{"compound": "CaSiN2", "space_group": "I-42d", "method": "WC", "computed band gap [eV]": 3.98, "experiment": "CaSiN2 (Pbca): optical gap 4.5 eV (at an unstated temperature, by diffuse reflectance)"}
{"compound": "Rb4Br2IClF4", "space_group": "Amm2", "method": "SevenNet-l3i5 (machine-learned potential)", "volume [Å³ per atom]": 29.2}
{"compound": "scheelite hafnium germanate", "method": "PBEsol", "remark": "without LO-TO splitting", "highest zone-center phonon frequency [cm⁻¹]": 770}
{"compound": "rhombohedral CdZn2In2O6", "space_group": "R3m", "system": "at 2.5 GPa", "method": "HSE06", "computed smallest direct gap [eV]": 2.102}
{"compound": "trigonal Cd2HgZn3Se6", "space_group": "P3m1", "method": "MACE-MPA-0+D3(BJ) (machine-learned potential)", "remark": "without LO-TO splitting", "highest zone-center phonon frequency [cm⁻¹]": 224}
{"compound": "orthorhombic Zr2AuGa", "space_group": "Cmmm", "method": "PET-OMat-S (machine-learned potential)", "formation energy [eV per atom]": -0.53}
{"compound": "Ga4AlP2As3", "space_group": "R3m", "method": "PBEsol", "volume [Å³ per atom]": 21.7}
{"compound": "MgZrSiO5", "space_group": "Cc", "method": "r2SCAN", "mean distance from the Zr site to its 6 nearest neighbours [Å]": 2.097}
{"compound": "orthorhombic TaMo7", "space_group": "Cmmm", "method": "PBEsol", "bulk modulus [GPa]": 272}
{"compound": "hexagonal CaCdAsH", "space_group": "P63mc", "system": "+0.5% uniaxial strain along [11-20]", "method": "MACE-MPA-0 (machine-learned potential)", "volume [Å³ per atom]": 20.7}
{"compound": "orthorhombic Cu2ZnSnSe2S2", "space_group": "Pmn21", "method": "PBEsol+D3(BJ)", "remark": "doubtful: it includes the strain energy of another functional's geometry", "energy of mixing from Cu2ZnSnS4 and Cu2ZnSnSe4 in the Pmn21 structure [meV/atom]": 7.117}
{"compound": "NbNi3", "space_group": "Pm-3m", "method": "r2SCAN", "net magnetic moment [μB per atom]": 0.21}
{"compound": "cubic K2TaBiO6", "space_group": "Fm-3m", "method": "PBEsol", "elastic Debye temperature [K]": 529.2}
{"compound": "CuInSiS4", "space_group": "I-4", "method": "r2SCAN", "volume [Å³ per atom]": 21.8}
{"compound": "CsScSe2", "space_group": "R-3m", "method": "PBEsol", "volume [Å³ per atom]": 28.2}
{"compound": "Cd2HgZnS4", "space_group": "R3m", "system": "+3% uniaxial strain along [1-100], other dimensions held", "method": "HSE06", "computed smallest direct gap [eV]": 1.476, "energy relative to the unstrained cell [meV/atom]": 6.152, "uniaxial stress, positive in tension [GPa]": 2.673}